Experimentally, unstrained KF (Fm-3m) has a volume of 19.11 Å³/atom (diffraction). PBE+D3(BJ) predicts that KF (space group Fm-3m, no. 225) (-1% [001] uniaxial strain) has an atomic volume of 19.0 Å³ per atom.
GGA-PBEsol predicts that Ti2PtNiSi2 (space group Pmn21) (+1.5% biaxial strain in the (010) plane) has an atomic volume of 13.9 Å³ per atom.
MACE-MPA-0 (machine-learned potential) predicts that Co3NiCu2 (space group Cm) (-1% uniaxial strain along [010]) has an atomic volume of 11.2 Å³ per atom.
MACE-MPA-0+D3(BJ) (machine-learned potential) gives ordered As2S1.5Se1.5 (space group Cm, no. 8) (biaxially strained by -0.75% in the (100) plane) an atomic volume of 23.0 Å³ per atom.
GGA-PBEsol predicts that Sc2Pt8InSb (space group R3m) (at 3 GPa) has an atomic volume of 17.2 Å³ per atom.
vdW-DF-C09 gives SbInSe2Te (space group R3m, no. 160) an atomic volume of 28.1 Å³ per atom.
When unstrained SiC (F-43m) is measured, the volume is 10.35 Å³/atom (diffraction). EDIP (force field) gives 3C-SiC (space group F-43m) (+1% biaxial strain in the (111) plane) an atomic volume of 10.5 Å³ per atom.
Experiment gives Gd2O3 (Ia-3) a volume of 15.70 Å³/atom (diffraction). MACE-MPA-0 (machine-learned potential) predicts that Gd2O3 (space group C2/m) has an atomic volume of 14.4 Å³ per atom.